First-principles data

CsCuPo in C2/m; HSE06; theoretical direct band gap: 0.92 eV; theoretical band gap including spin-orbit coupling: 0.60 eV; theoretical smallest direct gap including spin–orbit coupling (SOC): 0.60 eV
AgAsO3 in C2/m; HSE06; theoretical direct band gap: 1.99 eV; theoretical band gap including spin-orbit coupling: 1.96 eV
Ba2F2O2Pd in I4/mmm; HSE06; theoretical direct band gap: 1.66 eV
Sc2CHF in P3m1; HSE06; theoretical direct band gap: 2.31 eV; theoretical band gap including spin-orbit coupling: 1.94 eV
As2CaI8 in P-1; r2SCAN+rVV10; theoretical direct band gap: 2.03 eV; theoretical band gap including spin-orbit coupling: 1.75 eV
Ca2Cd3O5 in C2/m; r²SCAN; theoretical direct band gap: 1.91 eV
Er2K3LaSe6 in C2/m; HSE06 (remark: 4f levels left out); theoretical direct band gap: 3.27 eV
BaGeLi2Se3Te in Cm; HSE06; theoretical direct band gap: 1.79 eV; theoretical band gap including spin-orbit coupling: 1.77 eV; theoretical smallest direct gap including spin–orbit coupling (SOC): 1.77 eV
elpasolite F6HoNaRb2; r²SCAN (remark: 4f levels left out); theoretical direct band gap: 7.59 eV
C2H4N4O2S2 in P2_1/c; HSE06; theoretical direct band gap: 4.27 eV; theoretical band gap including spin-orbit coupling: 4.25 eV
C9H13Cl2CoNS2 in P-1; HSE06; theoretical direct band gap: 3.55 eV
O5Ti3 in P1; HSE06; theoretical direct band gap: 1.41 eV; vs lab value: O5Ti3 (C2/m): band gap = 0.3 eV (single crystal, 295 K, onset of optical conductivity from polarized reflectivity)
gamma-B4NiO7; HSE06; theoretical direct band gap: 5.10 eV
F12Li3Na3Ti2 in P-1; HSE06; theoretical direct band gap: 3.34 eV
O6PbRa2Te in Fm-3m; r²SCAN; theoretical direct band gap: 3.38 eV; theoretical band gap including spin-orbit coupling: 2.10 eV
Co3H8N22 in P2_1/c; HSE06; theoretical direct band gap: 3.62 eV